Simulation summary

crystal	space group	system	theory	remark	result	observed
CuGaSSe	Cc	-	B3LYP	-	computed min. direct gap 1.762 eV	CuGaSSe (I-42d): band gap 2.08 eV (experimental value quoted from Samanta)
Ca3PCl3	Pm-3m	-	GW (G0W0@PBE)	-	computed min. direct gap 3.446 eV	-
tritellurium dichloride	P21/c, monoclinic	-	DFT (LDA)	-	computed min. direct gap 1.333 eV	band gap 1.35 eV (single crystal, electrical conductivity vs temperature)
C2Ge2PbSi3	P3m1, trigonal	-	GFN1-xTB (tight binding)	-	atomic volume 17.3 Å3/atom	-
In3Pb	Cmmm, orthorhombic	-	DFT-PBE	-	computed E_gap 0.00 eV	-
Cl2CuLi	R3m, rhombohedral	at 1.5 GPa	DFT-PBE	-	unit-cell edge length a 3.830 Å; unit-cell parameter c 18.46 Å; density ρ 3.003 g/cm^3; mean nearest-neighbor separation 2.329 Å; average nearest-neighbor distance at the 4-coordinate Li site 2.335 Å	-
BiSbSe2Te	R3m	-	PBE+D3(BJ)	-	electron effective mass m* 0.12 mₑ	-
KLaO6Ru2	I-42m, tetragonal	biaxially strained by -0.75% in the (001) plane	DFT-PBEsol	-	computed E_gap 0.00 eV	-
Na3OCl	Pm-3m	-	PBEsol+D3(BJ)	without LO-TO splitting	highest phonon wavenumber at q = 0 (without LO–TO splitting) 451 cm^-1	-
Cr3Ge	Cmmm, orthorhombic	-	DFT-PBE	-	atomic volume 12.6 Å3/atom	-
CdSeSnTe	P4/mmm, tetragonal	-	vdW-DF-cx	-	heat of formation -0.39 eV atom⁻¹	-
β-molybdenum digermanide	-	-	CHGNet 0.3.0 (machine-learned potential)	-	atomic volume 15.5 Å3/atom	MoGe2 (Pnma): volume 15.65 Å³/atom (diffraction)